BaCo2Al9 (P6/mmm): calculated and measured properties

### Lattice constant a
| source | value | notes |
|---|---|---|
| PBE | 7.916 Å | calculated |
| experiment | 7.91 Å | - |
| experiment | 7.916 Å | powder XRD |

### Lattice constant c
| source | value | notes |
|---|---|---|
| PBE | 3.973 Å | calculated |
| experiment | 3.94 Å | - |
| experiment | 3.97 Å | powder XRD |

### Resistivity at 300 K
| source | value | notes |
|---|---|---|
| r2SCAN | 14.48 μΩ cm | calculated |
| PBEsol | 15.59 μΩ cm | calculated |
| experiment | 16 μΩ cm | hexagonal BaFe2Al9 type, single crystal, along c, 300 K, four-probe resistance |

### Debye temperature
| source | value | notes |
|---|---|---|
| r2SCAN | 535 K | calculated |
| experiment | 474 K | calorimetric, relaxation calorimetry |

### Band gap
| source | value | notes |
|---|---|---|
| r2SCAN | 0.00 eV | calculated |
| experiment | 0 eV | hexagonal BaFe2Al9 type, metallic, no gap |